formula	space group	case	functional	remark	result	experiment
Tb6Co2Sn	Immm	-	PBE	-	lattice constant a 9.427 Å; lattice constant b 9.716 Å; lattice constant c 9.997 Å	-
NiCu7	Cmmm	at 16 GPa	PBE	-	lattice constant a 4.990 Å; lattice constant b 6.991 Å; lattice constant c 4.989 Å; density 9.608 g/cm³; mean distance to the nearest neighbour 2.481 Å; shortest distance from Ni to its first shell of neighbours 2.479 Å	-
Hf2TiN3	P-3m1	-	PBE	-	lattice constant a 3.159 Å; lattice constant c 7.655 Å; density 11.21 g/cm³; mean distance to the nearest neighbour 2.214 Å; shortest distance from N to its first shell of neighbours 2.192 Å; longest distance from N to its first shell of neighbours 2.266 Å	-
W2MoReTe8	Pm	+0.8% uniaxial strain along [100]	PBE+D3(BJ)	-	lattice constant a 6.346 Å; lattice constant b 3.440 Å; lattice constant c 13.57 Å; density 9.407 g/cm³; mean distance to the nearest neighbour 2.719 Å; shortest distance from W to its first shell of neighbours 2.708 Å	-
MnP-type PdSn	-	-	PBEsol	-	lattice constant a 6.125 Å; lattice constant b 3.938 Å; lattice constant c 6.289 Å; density 9.856 g/cm³; mean distance to the nearest neighbour 2.659 Å; shortest distance from Sn to its first shell of neighbours 2.659 Å	a = 6.13, b = 3.87, c = 6.32 Å (diffraction, on the paper's own axes)
Ru3Ir	Imm2	+0.8% biaxial strain in the (100) plane	PBEsol	-	lattice constant a 2.686 Å; lattice constant b 8.608 Å; lattice constant c 4.715 Å; density 15.09 g/cm³; mean distance to the nearest neighbour 2.654 Å; shortest distance from Ru to its first shell of neighbours 2.652 Å	-
CdFeO2	P4/mmm	-	PBEsol	-	lattice constant a 3.827 Å; density 7.253 g/cm³; mean distance to the nearest neighbour 2.053 Å	-
LiCuAg6O4	C2	+1% biaxial strain in the (010) plane	PBE	-	lattice constant a 8.632 Å; lattice constant b 9.617 Å; lattice constant c 5.903 Å; density 7.262 g/cm³; mean distance to the nearest neighbour 2.107 Å; shortest distance from O to its first shell of neighbours 2.041 Å	-
Hg4SiS6	Cc	-	PBEsol	doubtful	lattice constant a 12.37 Å; lattice constant c 12.35 Å	a = 12.302, b = 7.103, c = 12.279 Å (powder, on the paper's own axes)
lisitsynite (KBSi2O6)	-	+1.5% uniaxial strain along [001]	r²SCAN	-	lattice constant a 4.693 Å; lattice constant b 9.935 Å; lattice constant c 10.60 Å; density 2.716 g/cm³; mean distance to the nearest neighbour 1.651 Å; shortest distance from K to its first shell of neighbours 2.693 Å	KBSi2O6 (P212121): a = 4.704, b = 9.963, c = 10.435 Å (diffraction, on the paper's own axes)
ZrTaC2	R-3m	-	PBE	-	lattice constant a 3.233 Å; lattice constant c 15.92 Å; density 10.23 g/cm³; mean distance to the nearest neighbour 2.271 Å; shortest distance from Zr to its first shell of neighbours 2.331 Å; longest distance from Zr to its first shell of neighbours 2.331 Å	-
In3BP4	P-43m	at 2 GPa	PBEsol	-	lattice constant a 5.490 Å; density 4.807 g/cm³; mean distance to the nearest neighbour 2.212 Å; shortest distance from P to its first shell of neighbours 2.030 Å; longest distance from P to its first shell of neighbours 2.030 Å; change in volume -2.285 %	-
Fe3PtPdNi	Amm2	-	PBE	-	lattice constant a 2.674 Å; lattice constant b 7.379 Å; lattice constant c 15.96 Å; density 11.13 g/cm³; mean distance to the nearest neighbour 2.578 Å; shortest distance from Fe to its first shell of neighbours 2.529 Å	-
Pd3ZnO4	Pm-3n	-	PBE	-	lattice constant a 5.747 Å; density 7.848 g/cm³; mean distance to the nearest neighbour 2.089 Å	-
Ga3AlN4	Cm	-	PBE	-	lattice constant a 10.58 Å; lattice constant b 3.191 Å; lattice constant c 11.05 Å; density 5.283 g/cm³; mean distance to the nearest neighbour 1.938 Å; β of the conventional cell 100.1 °	-
sodium lanthanum titanate	Amm2	-2.4% biaxial strain in the (010) plane	PBEsol	-	lattice constant a 7.606 Å; lattice constant b 5.548 Å; lattice constant c 5.315 Å; density 5.237 g/cm³; mean distance to the nearest neighbour 2.046 Å; shortest distance from Na to its first shell of neighbours 2.652 Å	-
ScYAl2O6	P-3m1	-	PBE	-	lattice constant a 3.359 Å; lattice constant c 11.56 Å; density 4.170 g/cm³; mean distance to the nearest neighbour 1.937 Å; shortest distance from O to its first shell of neighbours 1.845 Å; longest distance from O to its first shell of neighbours 1.939 Å	-
TiSnS4	P3m1	at 1.5 GPa	PBE+D3(BJ)	-	lattice constant a 3.508 Å; lattice constant c 11.16 Å; density 4.116 g/cm³; mean distance to the nearest neighbour 2.487 Å	-
LaLuAl2O6	R32	+2% biaxial strain in the (0001) plane	PBE	-	lattice constant a 5.445 Å; lattice constant c 12.84 Å; density 7.011 g/cm³; mean distance to the nearest neighbour 2.016 Å; shortest distance from Al to its first shell of neighbours 1.923 Å; longest distance from Al to its first shell of neighbours 1.965 Å	-
TaNbW2S4Se4	P-6m2	-	PBE+D3(BJ)	-	lattice constant a 3.290 Å; lattice constant c 24.64 Å; density 7.803 g/cm³; mean distance to the nearest neighbour 2.501 Å	-
CaHfO2S	P4/mmm	at 6 GPa	PBE	-	lattice constant a 4.031 Å; lattice constant c 5.029 Å; density 5.743 g/cm³; mean distance to the nearest neighbour 2.282 Å; shortest distance from O to its first shell of neighbours 2.015 Å; longest distance from O to its first shell of neighbours 2.015 Å	-
MgCdZn2O4	P3m1	+1% biaxial strain in the (11-20) plane	PBEsol	-	lattice constant a 3.330 Å; lattice constant c 10.94 Å; density 5.297 g/cm³; mean distance to the nearest neighbour 1.997 Å; shortest distance from Mg to its first shell of neighbours 1.966 Å; longest distance from Mg to its first shell of neighbours 2.003 Å	-
Mo2STe3	P3m1	-2% biaxial strain in the (0001) plane	rev-vdW-DF2	-	lattice constant a 3.369 Å; lattice constant c 13.74 Å; density 7.457 g/cm³; mean distance to the nearest neighbour 2.620 Å; shortest distance from Mo to its first shell of neighbours 2.439 Å; longest distance from Mo to its first shell of neighbours 2.724 Å	-
BaMn2SnO6	P4/mmm	-	PBEsol	-	lattice constant a 3.849 Å; lattice constant c 7.631 Å; density 6.784 g/cm³; mean distance to the nearest neighbour 2.060 Å; shortest distance from O to its first shell of neighbours 1.869 Å; longest distance from O to its first shell of neighbours 1.946 Å	-
MgPbSe2	R-3m	-	PBEsol	-	lattice constant a 4.074 Å; lattice constant c 20.32 Å; density 6.643 g/cm³; mean distance to the nearest neighbour 2.837 Å	-
HfZr2N3	P-3m1	-	PBE	-	lattice constant a 3.233 Å; lattice constant c 7.941 Å; density 9.307 g/cm³; mean distance to the nearest neighbour 2.271 Å; shortest distance from Zr to its first shell of neighbours 2.286 Å; longest distance from Zr to its first shell of neighbours 2.324 Å	-
caesium selenide	P63/mmc	-	PBE	-	lattice constant a 6.067 Å; lattice constant c 8.210 Å; density 4.376 g/cm³; mean distance to the nearest neighbour 3.688 Å; shortest distance from Se to its first shell of neighbours 3.503 Å; longest distance from Se to its first shell of neighbours 3.503 Å	Cs2Se (phase not stated): density 4.39 g/cm³ (pycnometric)
Ti3MoCN	Imm2	+3% uniaxial strain along [010]	r²SCAN	-	lattice constant a 4.136 Å; lattice constant b 4.381 Å; lattice constant c 8.665 Å; density 5.618 g/cm³; mean distance to the nearest neighbour 2.032 Å; shortest distance from N to its first shell of neighbours 2.039 Å	-
Dy2EuGe4	Cmcm	-	PBE+U	-	lattice constant a 4.170 Å; lattice constant b 10.94 Å; lattice constant c 14.36 Å	-
W2MoS9	Cmmm	at 2 GPa	r²SCAN	-	lattice constant a 8.986 Å; lattice constant b 15.55 Å; lattice constant c 4.624 Å; density 3.865 g/cm³; mean distance to the nearest neighbour 2.317 Å; shortest distance from Mo to its first shell of neighbours 2.312 Å	-
NiAu2In3	P3m1	-	PBEsol	-	lattice constant a 3.518 Å; lattice constant c 11.32 Å; density 10.91 g/cm³; mean distance to the nearest neighbour 2.680 Å	-
Mn3Fe2Ni5	P4/mmm	-	PBE	-	lattice constant a 2.977 Å; lattice constant c 13.63 Å; density 7.830 g/cm³; mean distance to the nearest neighbour 2.501 Å	-